DFT results

crystal, symmetry, system, functional, volume [Å³/atom], experimental value
monoclinic PtPd3Ge2Si2, Pm, at 4 GPa, DFT-r2SCAN, 15, -
tetragonal CaIn, I4/mmm, -, DFT-PBEsol, 27, -
CsSnI3, P4/mbm, -, PET-OMat-S+D3(BJ) (machine-learned potential), 46, "CsSnI3 (Pnma): volume = 43.59 Å³/atom (300 K, diffraction)"
CdZn3S2Se2, R3m, -, DFT-r2SCAN, 23, -
orthorhombic ordered In0.25Ga0.5Al0.25Sb, Pmm2, uniaxial strain ε = -1% along [100], PET-OMAD-S (machine-learned potential), 30, -
Ga, Cmce, -, DFT-PBEsol, 19, volume = 19.59 Å³/atom (diffraction)
Ta4WVC6, P3m1, -2.4% biaxial strain in the (0001) plane, PET-MAD-S 1.6 (machine-learned potential), 10, -
rhombohedral PbBi6Te10, R-3m, -, PBE+D3(BJ), 34, volume = 33.75 Å³/atom (diffraction)
monoclinic ordered Si0.5Ge0.5, Cm, (001) in-plane biaxial strain of +2.4%, GFN1-xTB (tight binding), 24, -
orthorhombic K2Au4CdS4, Ibam, (010) in-plane biaxial strain of +1%, PET-MAD-S 1.6 (machine-learned potential), 25, unstrained K2Au4CdS4 (Ibam): volume = 24.60 Å³/atom (diffraction)
ScInO3, R32, -, DFT-PBEsol, 12, -
rhombohedral TiWNi3Al3, R3m, -, EAM (force field), 15, -
3R-WS2, R3m, -2% biaxial strain in the (10-10) plane, optB88-vdW, 18, unstrained WS2 (R3m): volume = 17.74 Å³/atom (diffraction)
orthorhombic Na3VAs2, Ibam, -, DFT-PBE, 24, -
monoclinic Ge5Si6C5, Cm, at 12 GPa, DFT (LDA), 13, -
rhombohedral NaMn3Fe2O8, R3m, -, PBE+U, 12, -
tetragonal KTlTeI6, P42/mmc, at 3 GPa, DFT (LDA), 35, -
hexagonal AgIn, P-6m2, uniaxial strain ε = -1% along [11-20], DFT (LDA), 19, -
tetragonal ordered Sc0.5Ga0.5N, P4/mmm, -, DFT-PBEsol, 10, -
tetragonal Cd4CF4, I4/mmm, -, DFT-r2SCAN, 14, -
monoclinic NbMoGe2Si2, Pm, -, DFT-r2SCAN, 16, -
Ba2PbSnO6, Fm-3m, at 6 GPa, DFT-PBE, 15, -
rhombohedral LuAl3O6, R3, uniaxial strain ε = -0.8% along [1-100], PET-MAD-S 1.6+D3(BJ) (machine-learned potential), 9, -
tetragonal Pb2TiMoO6, I4/m, -, vdW-DF2, 14, -
trigonal ordered Ga0.875Al0.125N, P3m1, -, PET-OMAD-S (machine-learned potential), 11, -
monoclinic InGaAl4N6, Cm, uniaxial strain ε = -1.5% along [010], DFT-PBEsol, 11, -
B2 VRu, Pm-3m, +2% biaxial strain in the (001) plane, DFT-PBEsol, 13, unstrained VRu (Pm-3m): volume = 13.50 Å³/atom (diffraction)
trigonal MoReSTe3, P3m1, -, PBE+D3(BJ), 22, -
orthorhombic lead titanate (PbTiO3), Amm2, -, DFT-PBE, 13, "PbTiO3 (P4mm): volume = 12.67 Å³/atom (158 K, diffraction)"
orthorhombic lithium gallium selenide (LiGaSe2), Ima2, -, SevenNet-l3i5 (machine-learned potential), 24, LiGaSe2 (Pna21): volume = 22.98 Å³/atom (diffraction)
tetragonal BaPdF4, I4/mcm, -, DFT-PBE, 18, -
tetragonal SrCu2O2, I41/amd, (110) in-plane biaxial strain of -1%, PET-OMat-S (machine-learned potential), 15, -